Au2InBi2 intermetallic in P6_3/mmc, no. 194, at 4 gigapascals by GGA-PBEsol -> atomic volume 25 Å^3/atom
In3GaAl2Sb5P in Cm, no. 8, with the lattice vectors of In3GaAl2As5P by r²SCAN -> strong optical absorption onset E_onset at 10 μm⁻¹ 2.510 eV, R(589 nm) 35.76 %, refractive index n (λ = 589 nm) 3.970, extinction coefficient k at 589 nm 0.145, refractive index n (λ = 193 nm) 1.137, extinction coefficient k at 193 nm 2.726
Cr3Ni intermetallic in Pm-3n, no. 223 by DFT-LDA (remark: doubtful: it includes the strain energy of another functional's geometry) -> formation energy from the elements 0.0 eV/atom
gold aluminum tin selenide (AuAlSnSe4) in I-4, no. 82 by HISS (remark: without LO-TO splitting) -> highest phonon wavenumber at q = 0 (without LO–TO splitting) 372 cm-1
InGa2Al4P7 in Imm2 by r²SCAN -> orientationally averaged effective hole mass (harmonic average) 0.369 m_e
Cu7Tl in Fm-3m by r²SCAN-L -> mean density of states in a window of roughly ±0.2 eV centred on EF 0.245 states/eV per atom
Sr2Ca2Sb2Te in I4/mmm, no. 139 by rSCAN -> orientationally averaged effective hole mass (harmonic average) 0.302 m_e
MnFeF6 in R-3, on the lattice of MnNiF6 by GGA-PBEsol -> polycrystalline shear wave velocity 3.066 km/s, θD^el 441.9 K
Nb5Mn4Co intermetallic in P4/mmm, no. 123 by r²SCAN -> mass per unit volume 8.642 g/cm3, nearest-neighbor distance averaged over all atoms 2.642 angstrom, a-axis length 3.056 angstrom, unit-cell parameter c 15.29 angstrom, average of the 14 shortest interatomic distances from the Co site 2.835 angstrom
Ca2AlSbO6 in Fm-3m, no. 225 by MACE-MPA-0 (machine-learned potential) (remark: without LO-TO splitting) -> highest phonon wavenumber at q = 0 (without LO–TO splitting) 821 cm-1
MnCoPd2Pt8 intermetallic in I4mm, no. 107 by r²SCAN (remark: doubtful) -> total magnetic moment per atom 0.5 μ_B/atom
Pb4Po3Te in Pm-3m, no. 221 by PET-MAD-S 1.6 (machine-learned potential) (remark: without LO-TO splitting) -> highest phonon wavenumber at q = 0 (without LO–TO splitting) 41 cm-1
Fe2Co7Pt3 intermetallic in Cm, no. 8, with the lattice vectors of Fe2Co7Ni3 by HSE -> calculated VBM–CBM gap 0.0 eV
C7H9NO2Se in P1, no. 1, with the lattice vectors of C7H9NO2S by HISS -> calculated minimum direct band gap 5.492 eV
ordered SrCaSi0.5Ge0.5 in Imma, no. 74, ε_biax = +1.5% in the (001) plane by WC -> CBM effective mass 0.29 m_e
bismuth vanadium chloride (BiVCl6) in R-3, no. 148 by AM05 -> total magnetic moment per atom 0.2 μ_B/atom
Zr4Mn2Ir4NiPtAl4 in I-42m by HSE -> calculated VBM–CBM gap 0.0 eV
Kr (krypton) in Fm-3m, no. 225, at 8 gigapascals by r²SCAN+D3(BJ) -> atomic volume 29 Å^3/atom
cobalt platinum palladium silicide (CoPtPd2Si5) in P3m1, no. 156, +3% [0001] uniaxial strain by HSE -> calculated VBM–CBM gap 0.0 eV
Ti2Pt2Se7Te in P3m1, on the lattice of Zr2Pt2Se7Te by MS0 -> mean density of states in a window of roughly ±0.4 eV centred on EF 0.386 states/eV per atom
YAgCuIn intermetallic in F-43m, no. 216 by r²SCAN -> frequency of the lowest Γ-point optical mode (negative values denote imaginary frequencies) 90.36 cm-1
MoGa12 in Im-3 by GGA-PBEsol -> Hill-averaged Poisson ratio 0.270, longitudinal sound speed in the polycrystalline material 4.505 km/s, polycrystalline shear wave velocity 2.530 km/s, θD^el 328.4 K
PbZrO3 (PZO) in P2_1/m, no. 11, -2.4% [010] uniaxial strain by HSE -> a-axis length 5.612 angstrom, unit-cell edge length b 3.397 angstrom, unit-cell parameter c 7.272 angstrom, mass per unit volume 8.355 g/cm3, nearest-neighbor distance averaged over all atoms 2.127 angstrom, minimum first-shell distance around Pb 2.231 angstrom; vs expt.: unstrained PbZrO3 (Pbam): density = 8.3 g/cm³
Te (tellurium) in P3_121, no. 152, +1.2% [0001] uniaxial strain by HSE -> calculated minimum direct band gap 0.890 eV, strain energy 0.689 meV atom⁻¹, longitudinal stress in uniaxial tension (+) or compression (−) 0.482 GPa; vs expt.: unstrained Te (P3221): band gap = 0.33 eV